{"compound": "chalcopyrite CuAlS2", "space_group": "I-42d", "method": "LDA", "rise of the highest Raman-active line for 1% of linear compression [cm⁻¹]": 19.5}
{"compound": "nickel orthotitanate", "space_group": "#65", "method": "r2SCAN", "net magnetic moment [μB/atom]": 0.00}
{"compound": "Ca2LaRuO6 (calcium lanthanum ruthenium oxide)", "space_group": "#4", "method": "r2SCAN", "bulk modulus [GPa]": 139}
{"compound": "beta-gallium selenide", "method": "r2SCAN+rVV10", "density [g/cm³]": 5.01, "energy above competing phases [meV/atom]": -91, "cohesive energy [eV/atom]": 3.53, "measured": "density 5.03 g/cm³ (hexagonal)"}
{"compound": "TlBr2", "space_group": "Pnna", "method": "HSE06+D3", "volume [Å³/atom]": 36.4, "measured": "volume 36.14 Å³/atom (diffraction)"}
{"compound": "Li2HgSiTe4", "space_group": "#121", "method": "PBEsol, with HSE06's band energies", "acoustic phonons' share of the electrons' resistance, to the nearest 5% [%]": 0.00, "momentum relaxation time of electrons [fs]": 48, "electron mobility from full matrix elements, along the best axis [cm²/(V s)]": 490, "size of the Seebeck coefficient with 10¹⁸ electrons per cm³, by that model [μV/K]": 290, "electrons' density-of-states mass on HSE06's bands [mₑ]": 0.19, "electron mobility in the basal plane, where the crystal is tetragonal, trigonal or hexagonal [cm²/(V s)]": 490}
{"compound": "NbMo6 intermetallic", "space_group": "#166", "system": "(11-20) slab", "method": "r2SCAN", "work function [eV]": 4.48}
{"compound": "CaCuGa4 intermetallic", "space_group": "#63", "method": "r2SCAN", "shear modulus [GPa]": 40, "Young's modulus [GPa]": 100}
{"compound": "CdGa4As4S(010) surface", "space_group": "#8", "method": "r2SCAN", "surface energy [J/m2]": 0.66}
{"compound": "PtSnS (platinum tin sulfide)", "space_group": "#198", "method": "r2SCAN with the gap of HSE06, with independent particles", "film's extinction coefficient k at 248 nm": 2.35, "film's refractive index n at 248 nm": 2.16}
{"compound": "BeGeN2", "space_group": "#33", "method": "r2SCAN", "density [g/cm³]": 4.96, "energy above competing phases [meV/atom]": -161, "cohesive energy [eV/atom]": 5.08}
{"compound": "Zr2MoO6", "space_group": "P-1", "method": "r2SCAN+U", "density [g/cm³]": 6.08, "energy above competing phases [meV/atom]": 74}
{"compound": "Sc4ON3", "space_group": "#65", "method": "r2SCAN", "root-mean-square Fermi velocity [10⁵ m/s]": 7.71, "plasma frequency along a [eV]": 4.76, "plasma frequency along b [eV]": 4.78, "plasma frequency along c [eV]": 4.89}
{"compound": "Cu2InAlS4 (copper indium aluminum sulfide)", "space_group": "#82", "method": "r2SCAN", "shear modulus [GPa]": 32, "Young's modulus [GPa]": 84}
{"compound": "Cs2Cr3Te6", "space_group": "C2/m", "method": "r2SCAN", "shear modulus [GPa]": 13, "Young's modulus [GPa]": 34}
{"compound": "Y2FeCrO6 (yttrium iron chromium oxide)", "space_group": "#14", "system": "temperature: 300", "method": "HSE06", "share of the heat-carrying phonons' scattering that is by four-phonon collisions at 300 K by the Boltzmann equation in HSE06 [%]": 7.7, "free path beyond which half of the heat is carried at 300 K by the Boltzmann equation in HSE06 [nm]": 52.0}